First-principles data

GeTe<sub>2</sub> (space group I-42d) | DFT-LDA | theoretical band gap 0.00 eV; vs lab value: GeTe2 (phase not stated): optical gap = 0.7 eV (film, crystallised by annealing at 200 C, 100 nm thick, Tauc plot)
TiSn<sub>2</sub>S<sub>4</sub>Se<sub>2</sub> (space group Cm) | HSE06+D3 | theoretical band gap 0.88 eV
titanium molybdenum telluride Ti<sub>2</sub>MoTe<sub>6</sub> (space group P-6m2) | rev-vdW-DF2 | volume 27.2 Å³/atom
C<sub>4</sub>Cl<sub>4</sub>S<sub>3</sub> (space group P-1), +1.5% biaxial strain in the (001) plane, other dimensions held | PBE0 | theoretical band gap 3.96 eV
Sc<sub>4</sub>SbS<sub>2</sub> (space group Cmcm), -4.5% biaxial strain in the (001) plane | r²SCAN | theoretical band gap 0.00 eV
rubidium praseodymium cadmium selenide RbPrCdSe<sub>3</sub> (space group Cmcm) | GGA-PBEsol | net magnetic moment 0.33 μB/atom
cadmium magnesium telluride CdMg<sub>5</sub>Te<sub>6</sub> (space group P3m1) | HSE12s | theoretical smallest direct gap 2.594 eV
barium lead tantalum oxide BaPbTa<sub>2</sub>O<sub>6</sub> (space group P4/mmm) | v2-sregTM | density of states within about 0.2 eV of the Fermi level 0.341 states/eV per atom
Lu2AuCu (space group Pmc21) | BLYP (remark: doubtful: it includes the strain energy of another functional's geometry) | formation energy -0.60 eV/atom
Cd<sub>3</sub>Mg<sub>3</sub>S<sub>2</sub>Se<sub>4</sub> (space group P3m1) | HSE | volume 26.4 Å³/atom
ruthenium iridium oxide RuIrO<sub>4</sub> (space group Pmn2<sub>1</sub>), +2.4% biaxial strain in the (001) plane, other dimensions held | SCAN | density of states within about 0.4 eV of the Fermi level 0.485 states/eV per atom
wurtzite AlSb | WC | bulk modulus 54 GPa; vs lab value: AlSb (zincblende, F-43m): bulk modulus = 57 GPa (EDXD)
RbNaPb2Sb2 (space group P3m1) | PET-OMat-S (machine-learned potential) | lowest optical phonon at the zone centre (negative if imaginary) 26.81 cm⁻¹
barium copper oxide Ba<sub>3</sub>Cu<sub>2</sub>O<sub>5</sub> (space group Immm) | PBEsol+DMFT | largest lasting moment of a d shell in the paramagnet 0.152 μB | largest instantaneous moment of a d shell 0.699 μB | mass enhancement of the quasiparticles 1.393
CdMg<sub>5</sub> intermetallic (space group P-62m) | PET-MAD-S 1.6 (machine-learned potential) | elastic constant C44 21.99 GPa | Poisson's ratio (Hill average) 0.284 | longitudinal speed of sound in a polycrystal 4.801 km/s | transverse speed of sound in a polycrystal 2.637 km/s | elastic Debye temperature 313.0 K
HfTi4MoSi4 (space group P4/m), +2.4% uniaxial strain along [110] | r²SCAN | density of states within about 0.2 eV of the Fermi level 0.432 states/eV per atom | energy relative to the unstrained cell 6.820 meV/atom | uniaxial stress, positive in tension 6.130 GPa
ZnNi<sub>5</sub> intermetallic (space group R32) | GGA-PBEsol | density of states within about 0.2 eV of the Fermi level 1.614 states/eV per atom | spin polarisation near the Fermi level -68.84 % | largest spin moment on one atom 0.435 μB | energy relative to the Cmmm structure 26.69 meV/atom
Ti<sub>4</sub>FeAu<sub>3</sub> intermetallic (space group P4/mmm), -0.75% biaxial strain in the (110) plane | GGA-PBEsol | density of states within about 0.2 eV of the Fermi level 1.120 states/eV per atom | energy relative to the unstrained cell 1.321 meV/atom | mean in-plane stress, positive in tension -1.553 GPa
Co<sub>2</sub>Pt<sub>2</sub>Cu<sub>3</sub> intermetallic (space group C2/m) | GGA-PBEsol | shortest distance from Cu to its first shell of neighbours 2.491 Å | longest distance from Cu to its first shell of neighbours 2.760 Å
n-butane (C<sub>4</sub>H<sub>10</sub>), at 4 GPa | HISS (remark: doubtful) | mean electron effective mass 1.92 m_e
rock-salt CaO (space group Fm-3m) | HSE12 | theoretical smallest direct gap 6.257 eV | hole mass (harmonic mean over directions) 0.840 m_e; vs lab value: smallest direct gap = 6.88 eV (NaCl structure, 2 K, at X)
AuAg<sub>2</sub>Bi<sub>4</sub> intermetallic (space group C2/m), on the lattice of AuAg2Sn4 | HSE | theoretical band gap 0.00 eV
CsCl-type RuAl | optB88-vdW | volume 13.7 Å³/atom; vs lab value: volume = 13.39 Å³/atom (diffraction)
Y2ScInSb4 (space group I-4m2) | GAM | density of states within about 0.2 eV of the Fermi level 0.411 states/eV per atom